ordered Sc$_{0.5}$In$_{0.5}$N in No. 12 by WC → electron effective mass 0.23 m_0
SnCdSTe in No. 160 by DFT-PBE (remark: doubtful: the gap is so narrow that the bands may be inverted) → electron effective mass 0.17 m_0
Ni3ZnNb2O9 in P3c1 by DFT-r2SCAN → largest atomic spin magnetic moment 1.670 Bohr magnetons
TiGeO$_{4}$ in No. 65, biaxially strained by +0.8% in the (001) plane by DFT-PBE → a-axis lattice constant 6.530 angstrom, unit-cell parameter b 6.557 angstrom, unit-cell edge length c 2.907 angstrom, theoretical density 4.923 g/cc, avg. NN distance r$_{NN}$ 1.929 angstrom, distance from titanium to the closest atom in its first coordination shell 1.944 angstrom
Na5LiS6 in Amm2 by DFT-PBE → a-axis lattice constant 5.359 angstrom, unit-cell parameter b 13.08 angstrom, unit-cell edge length c 7.526 angstrom, theoretical density 1.978 g/cc, avg. NN distance r$_{NN}$ 2.494 angstrom, distance from sodium to the closest atom in its first coordination shell 2.862 angstrom
VAuO$_{2}$ in No. 166, spin-restricted by DFT-r2SCAN (remark: doubtful: it includes the strain energy of another functional's geometry) → energy relative to the solution obtained from ferromagnetic initial spins 219.8 meV per V atom
CaCNP in No. 160 by MACE-MPA-0 (machine-learned potential) → softest optical mode frequency at q = 0 (negative if unstable) 133.3 cm^-1
Ga$_{7}$Te$_{10}$ in No. 155, biaxially strained by +1% in the (0001) plane by DFT-PBE → volume 33.9 Å^3/atom; vs measured: unstrained Ga7Te10 (R32): volume 31.10 Å³/atom (diffraction)
InAgCu$_{2}$ in No. 216 by DFT-PBEsol → enthalpy of formation 0.07 eV/atom
SiO$_{2}$ in No. 141 by rSCAN (remark: doubtful: it includes the strain energy of another functional's geometry) → energy relative to the P41212 phase 189.3 meV atom⁻¹
cubic VCaO$_{3}$ in No. 221, external pressure of 12 GPa by DFT-r2SCAN → electronic DOS in a window of about ±0.2 eV centered on the Fermi energy 0.291 states/eV per atom, electron spin polarization in an energy window around E$_{F}$ 31.72 %
TaSbO$_{5}$ in No. 107 by rSCAN (remark: doubtful: it includes the strain energy of another functional's geometry) → enthalpy of formation -2.11 eV/atom
MnNiB2P2 in Pm by DFT-PBE → electronic DOS in a window of about ±0.2 eV centered on the Fermi energy 0.320 states/eV per atom, electron spin polarization in an energy window around E$_{F}$ -10.03 %, largest atomic spin magnetic moment 1.941 Bohr magnetons
ordered Ge$_{0.5}$Sn$_{0.5}$I$_{2}$, atomically thin sheet, ε$_{biax}$ = +0.75% in plane by DFT-PBE (remark: doubtful) → harmonic mean of the directional hole effective masses 1.147 m_0
ordered CuS$_{0.5}$Te$_{0.25}$Se$_{0.25}$ in No. 187 by AM05 (remark: doubtful: it includes the strain energy of another functional's geometry) → enthalpy of formation 0.00 eV/atom
ordered Mg$_{0.2}$Zn$_{0.8}$O in No. 119, -2.25% [001] uniaxial strain by HSEsol → calculated energy gap 2.69 eV; vs measured: Mg0.2Zn0.8O (wurtzite, P63mc): band gap 3.58 eV (film, 300 K, UV-Vis transmittance and reflectance)